First-principles data

WC predicts that K2PbSnGeSe4 (No. 8) has a calculated smallest direct gap of 0.903 eV.
HSE06+D3 predicts that tetragonal CHN (at p = 1 GPa) has a calculated smallest direct gap of 8.465 eV and a harmonic average of the effective mass of holes over crystal directions of 2.451 m_0.
evGW@r2SCAN predicts that CsAlAsH (No. 156) (+2.4% biaxial (0001) strain at constant perpendicular cell length) has a calculated smallest direct gap of 3.212 eV.
r2SCAN gives TeI4 (I41/amd) (+2.25% uniaxial strain along [001], other dimensions held) a calculated smallest direct gap of 1.894 eV.
rev-vdW-DF2 predicts that ordered ZnS0.5Se0.25Te0.25 (No. 156) (+2% uniaxial deformation along [0001]) (remark: doubtful: the gap is so narrow that the bands may be crossed or inverted) has a calculated smallest direct gap of 0.030 eV.
HSE06+D3 predicts that monoclinic benzene (C6H6) (at p = 4 GPa) has a calculated smallest direct gap of 5.122 eV.
M06-HF predicts that SnSi3Sb4S4 (P1) (on the lattice of SnSi3As4S4) has a calculated smallest direct gap of 4.790 eV.
HSE06 gives SrYF5 (C2/c) a calculated smallest direct gap of 9.456 eV.
HSE06 gives K2O (R-3m) a calculated smallest direct gap of 1.993 eV.
HSE06 predicts that BeHgSiSe4 (No. 82) has a calculated smallest direct gap of 2.219 eV.
TPSSh predicts that BeZn3S2Se2 (No. 160) has a calculated smallest direct gap of 2.779 eV.
r2SCANh gives LiVOsSn (No. 216) (lattice parameters set to LiNbOsSn values) a calculated smallest direct gap of 1.425 eV.
r2SCAN+D3(BJ) predicts that AgCd2GaSe4 (No. 8) (+2% biaxial (010) strain at constant perpendicular cell length) (remark: doubtful: the gap is so narrow that the bands may be crossed or inverted) has a calculated smallest direct gap of 0.019 eV. Experimentally, unstrained AgCd2GaSe4 (Pmn21) has a band gap of 1.7 eV (293 K, optical absorption edge).
PBEsol gives InTlF6 (No. 148) a calculated smallest direct gap of 2.767 eV.
DD-PBE0 gives ordered Hg0.25Mg0.5Zn0.25Te (No. 25) a calculated smallest direct gap of 1.670 eV.
evGW@r2SCAN predicts that SbGaF6 (R-3) has a calculated smallest direct gap of 7.635 eV.